First-principles data

- Sr2TiSiO6 (space group Pc): the learned potential PET-MAD, at its own relaxed structure and not DFT's equilibrium volume predicted by a machine-learned interatomic potential 13.40 A^3/atom, MLIP formation energy (MLIP-relaxed structures) -3.268 eV per atom, ML-potential decomposition energy (negative if stable, all structures relaxed with the same potential) 111 meV per atom
- La3CrTiN6 (space group Cm): r²SCAN (remark: the magnetic order is undecided) max. atomic moment 0.82 Bohr magnetons, magnetization 0.07 T, absolute spin polarisation at the Fermi level 90 %
- Ba₂Ti₃Sb₄ (space group Ibam, #72): r²SCAN G 19 GPa, Young's modulus of elasticity 49 GPa
- trigonal Bi₂Ge₂Te₅, start: r²SCAN: G0W0's levels and their symmetry (from r2SCAN, with HSE06's spin-orbit coupling) energy margin of the topological classification (G0W0) 0.06 eV, E_inv (G0W0, negative for inverted bands) -0.10 eV
- BaTi₂Te₄ (space group C2/m, #12): r²SCAN (remark: the magnetic order is undecided) max. atomic moment 0.93 Bohr magnetons, magnetization 0.10 T, absolute spin polarisation at the Fermi level 100 %, min(E_non-FM) − EFM 1 meV per magnetic atom
- BaZnSnSe₄ (space group P4mm, #99): r²SCAN atomic volume 28 A^3/atom
- Cs₂IF (space group R3̄m, #166), (101̄1)-oriented surface: r²SCAN surface energy 0.1 J/m^2
- Ni₂PtO₄ (space group P4₁22, #91): r2SCAN+U crystal density 8.16 g/cm³, signed distance to the hull of all other phases (positive above) 30 meV per atom
- InTi4N5 (space group C2): r²SCAN formation energy -1.6 eV per atom
- AgAu₅Se₃ (space group Imma, #74): r2SCAN+rVV10 atomic volume 21 A^3/atom
- delta-WN (space group P-6m2): r²SCAN atomic volume 10 A^3/atom [lab value: volume = 10.23 Å³/atom (diffraction)]
- orthorhombic lithium tetrahydroborate: r2SCANh computed lowest direct bandgap 8.34 eV, crystal density 0.70 g/cm³, signed distance to the hull of all other phases (positive above) -64 meV per atom [lab value: density = 660 kg/m³, or 0.66 g/cm³ (298 K)]
- Ti₄Mn₂N (space group Fd3̄m, #227): r²SCAN formation energy -0.7 eV per atom
- GaSnSbSe₅ (space group Pnma, #62): r2SCAN+rVV10 formation energy -0.4 eV per atom
- Y2CdS4 (space group I-4m2), (110) surface: r²SCAN surface energy 0.8 J/m^2
- Rb₄MnCl₆ (space group R3̄c, #167), (123̄2)-oriented surface: r2SCAN+U+rVV10 surface energy 0.3 J/m^2